Calculated properties

Pb2SbVO6 (space group Amm2) by PET-MAD-S 1.6 (machine-learned potential) (remark: without LO-TO splitting) -> highest optical phonon frequency at Γ 828 cm-1
monoclinic ordered Ge1.5Si1.5N4 (space group Pm, No. 6), -1% equibiaxial strain in (001) by PBE -> cell volume per atom 11.6 Å³ per atom
monoclinic ordered Ge0.25Si0.75O2 (space group C2, No. 5), -1.5% equibiaxial strain in (001) by PBEsol -> largest O–ligand distance in the first coordination shell 1.743 angstrom
Bi2PbSnO6 (space group Pmm2) by PBE0 -> computed direct gap Eg,dir 2.792 eV
Sr2MnO4 (space group I4/mmm) by vdW-DF -> cell volume per atom 13.6 Å³ per atom; vs expt.: volume = 12.80 Å³/atom (diffraction)
Be5Pt (space group F-43m) by CHGNet 0.3.0 (machine-learned potential) -> cell volume per atom 8.9 Å³ per atom
W8CoNiSi2 (space group P422) by MACE-MPA-0 (machine-learned potential) -> cell volume per atom 14.2 Å³ per atom
rock-salt CaS (space group Fm-3m), at 1 GPa by PBEsol -> computed E_gap 2.12 eV; vs expt.: CaS (NaCl type, Fm-3m) at ambient pressure: band gap = 4.43 eV (single crystal, 2 K, indirect, X conduction band to Γ valence band)
monoclinic ordered NbAs0.5P0.5 (space group Pc, No. 7), [001] axis strained uniaxially by +1.5% by PBEsol -> a 4.770 angstrom, unit cell dimension b 4.764 angstrom, c 6.296 angstrom, crystal density 7.351 g/cm3, mean nearest-neighbour distance 2.551 angstrom, minimum distance from P to its nearest neighbors 2.544 angstrom
Li2La (space group Fd-3m) by PBEsol -> mean density of states in a window of roughly ±0.2 eV centred on EF 1.383 states/eV per atom
monoclinic SnGeSiN4 (space group Pm, No. 6), +1% uniaxial deformation along [100], cell otherwise fixed by HSE06@PBE -> computed E_gap 2.97 eV
β-BiI, [100] axis strained uniaxially by +1.5% by PBE+D3(BJ) -> conduction-band effective mass 0.16 m₀; vs expt.: BiI (C2/m): electron mass = 0.15 m_e (2.6e+18 carriers per cm³, in the basal plane, Shubnikov-de Haas cyclotron mass)
cubic intermetallic Ti6Fe7Cd16 (space group Fm-3m, No. 225) by PBE -> largest atomic spin magnetic moment 2.650 μ_B
trigonal BeZnO2 (beryllium zinc oxide) (space group P3m1, No. 156), +1.5% equibiaxial strain in (0001) by PBE -> E(ε) − E(0) 3.140 meV per atom, ⟨σ∥⟩ (tension positive) 3.662 GPa
trigonal Al2InGaO6 (aluminum indium gallium oxide) (space group P-3m1, No. 164) by MACE-MPA-0+D3(BJ) (machine-learned potential) -> bulk elastic modulus 197 GPa
trigonal Hg2Cd4SSe5 (space group P3m1, No. 156), +1.6% equibiaxial strain in (11-20) by PBE -> (11-20) out-of-plane strain -1.650 %
orthorhombic Ti4CN3 (space group Cmmm, No. 65), +2% equibiaxial strain in (001) by r2SCAN -> largest Ti–ligand distance in the first coordination shell 2.211 angstrom, (001) out-of-plane strain -1.035 %
KCaCO3F (space group P-6m2), -2.4% biaxial strain in the (0001) plane by WC -> cell volume per atom 13.6 Å³ per atom; vs expt.: unstrained KCaCO3F (P-6m2): volume = 14.32 Å³/atom (293 K, diffraction)
tetragonal intermetallic Ti2PdZn (space group P4/mmm, No. 123), -3% equibiaxial strain in (001), other strain components zero by PET-OMAD-S (machine-learned potential) (remark: doubtful: it relaxed to a cell whose proportions differ from the given one's by over 8%) -> E(ε) − E(0) 26.10 meV per atom, ⟨σ∥⟩ (tension positive) -9.952 GPa
rhombohedral ordered Ga0.6Al0.4Sb (space group R3m, No. 160), [1-100] axis strained uniaxially by -1.5% by PBEsol (remark: doubtful: the gap is so narrow that the bands may be inverted) -> conduction-band effective mass 0.03 m₀
ZrSi2N4 (space group R3m), +3.6% biaxial strain in the (0001) plane by r2SCAN -> average high-frequency dielectric constant 6.827, long-wavelength refractive index n∞ averaged over polarisation directions 2.613, Δn (ne − no) 0.040
orthorhombic intermetallic LaMnCo (space group Imma, No. 74) by LDA (VWN) -> computed E_gap 0.00 eV
rhombohedral ordered Mg0.2Zn0.8O (space group R3m, No. 160), -1.5% equibiaxial strain in (0001) by PBEsol -> cell volume per atom 11.6 Å³ per atom
orthorhombic CaSrZr2O6 (calcium strontium zirconium oxide) (space group Pmm2, No. 25) by r²SCAN+rVV10 (remark: doubtful: it includes the strain energy of another functional's geometry) -> E_form -3.55 eV atom⁻¹
fcc Co by PBE -> net spin moment 1.67 μ_B/atom; vs expt.: saturation moment per atom = 1.7 μB (fcc, approximate value)
tetragonal intermetallic HoCoCd2Ga3 (space group P-4m2, No. 115), +1.5% equibiaxial strain in (001) by MACE-MPA-0 (machine-learned potential) -> cell volume per atom 19.8 Å³ per atom
orthorhombic NbRu2IrO8 (niobium ruthenium iridium oxide) (space group Cmm2, No. 35), [001] axis strained uniaxially by +1% by LDA -> mean density of states in a window of roughly ±0.4 eV centred on EF 0.473 states/eV per atom, E(ε) − E(0) 0.662 meV per atom, stress along the uniaxial loading direction (positive for tension) 2.446 GPa
Ga3AlO6 (space group Cm) by PBEsol -> cell volume per atom 10.2 Å³ per atom
monoclinic intermetallic NiFe (space group C2/m, No. 12), +1.5% equibiaxial strain in (001) by PBEsol -> cell volume per atom 11.0 Å³ per atom; vs expt.: unstrained NiFe (P4/mmm): volume = 11.49 Å³/atom (diffraction)
tetragonal Nb2CN (space group P4/mmm, No. 123), +1% equibiaxial strain in (001) by r2SCAN -> mean density of states in a window of roughly ±0.2 eV centred on EF 0.432 states/eV per atom, average band velocity magnitude at EF 8.142 10⁵ m/s, ⟨σ∥⟩ (tension positive) 6.673 GPa
orthorhombic ordered W0.5Mo0.5Si2 (space group Cmmm, No. 65), -1.5% equibiaxial strain in (100) by PBE -> mean density of states in a window of roughly ±0.2 eV centred on EF 0.076 states/eV per atom
rhombohedral SrMgSe2 (strontium magnesium selenide) (space group R-3m, No. 166), +1.5% equibiaxial strain in (0001) by PET-OMat-S+D3(BJ) (machine-learned potential) -> E(ε) − E(0) 3.365 meV per atom, ⟨σ∥⟩ (tension positive) 1.431 GPa